Computed values

C2N2 (cyanogen) in Pbca, pressure: 0.5 GPa by HSE06+D3 (remark: doubtful: the cell may not be fully relaxed) → hole mass (harmonic mean over directions) 3.236 m_e
Br2FeI2Li in C2, (001) in-plane biaxial strain of +1.5%, no out-of-plane cell relaxation by vdW-DF2 → hole mass (harmonic mean over directions) 2.695 m_e, largest spin moment on one atom 3.536 μB
Hf2O8Pb2Zr in C2/m by MGGAC → hole mass (harmonic mean over directions) 0.757 m_e, median energy of the optical transitions 7.626 eV
AlN4Sc2Y in Cm by HLE17 → hole mass (harmonic mean over directions) 0.490 m_e
CdGeRb2Se4 in I-4 by r²SCAN → hole mass (harmonic mean over directions) 0.806 m_e, median energy of the optical transitions 5.504 eV
ordered Mg0.5Hg0.5Te in C2/c by SCAN+rVV10 → hole mass (harmonic mean over directions) 0.550 m_e
B7NP6 in I-4m2, (001) plane strained biaxially by +3% by r²SCAN-L → hole mass (harmonic mean over directions) 0.333 m_e
CsBrF2 in R-3m by HSE06 (remark: doubtful) → hole mass (harmonic mean over directions) 3.728 m_e
BIn2N4Sc in R3m by PBEsol → hole mass (harmonic mean over directions) 0.580 m_e
CH3Cl in P2_1/c, pressure: 4 GPa by r²SCAN+D3(BJ) → hole mass (harmonic mean over directions) 1.901 m_e
CrKLiO4 in I-4, (001) in-plane biaxial strain of +2%, no out-of-plane cell relaxation by HSE03 (remark: doubtful) → hole mass (harmonic mean over directions) 6.054 m_e
CdCs4Ge2Mg in C2/m by r²SCAN → hole mass (harmonic mean over directions) 0.756 m_e, shear modulus (Hill average) 5.42 GPa, Young's modulus (Hill average) 14.22 GPa, Poisson's ratio (Hill average) 0.311, longitudinal speed of sound in a polycrystal 2.219 km/s
WSe2 (tungsten diselenide) in P-6m2, (0001) plane strained biaxially by -1.5% by HSE06+D3 (remark: doubtful) → hole mass (harmonic mean over directions) 0.555 m_e; vs lab value: WSe2 (1H monolayer, P63/mmc): hole mass 0.4 m_e (monolayer, doped, scanning SET compressibility)
H6MgSr2 in P-3m1, ε_[11-20] = +2%, uniaxial by vdW-DF-cx (remark: doubtful) → hole mass (harmonic mean over directions) 0.499 m_e
AuO8P3 in C2/m by TPSS (remark: doubtful) → hole mass (harmonic mean over directions) 5.249 m_e
C12H12Cl4N2Pd in P-1 by r²SCAN+D3(BJ) (remark: doubtful) → hole mass (harmonic mean over directions) 2.337 m_e
MgNOSc in Pbcm, pressure: 4.5 GPa by LAK (remark: doubtful) → hole mass (harmonic mean over directions) 0.526 m_e
Cs2S2Zn in Ibam by r²SCAN → hole mass (harmonic mean over directions) 1.912 m_e
Br2Ca3ClP in P4/mmm, with the lattice vectors of Ca3AsClBr2 by HLE16 → hole mass (harmonic mean over directions) 0.643 m_e
C3H9ClSi in P2_1/m, sheared by +1.8% between the [001] and [010] axes by r²SCAN (remark: doubtful) → hole mass (harmonic mean over directions) 2.128 m_e
BaO6SnTi2 in Cm by PBEsol (remark: doubtful: it relaxed to a cell whose proportions differ from the given one's by over 8%) → hole mass (harmonic mean over directions) 2.168 m_e
rocksalt zinc oxide, ε_[111] = -1.5%, uniaxial by PBEsol+D3(BJ) (remark: doubtful) → hole mass (harmonic mean over directions) 0.746 m_e; vs lab value: unstrained ZnO (P63mc): hole mass 0.59 m_e (overall value)
As2BaO11Ta2 in R-3m by PBEsol (remark: doubtful) → hole mass (harmonic mean over directions) 1.521 m_e
Ag2CdCl4 in C2/m by r²SCAN (remark: doubtful) → hole mass (harmonic mean over directions) 3.055 m_e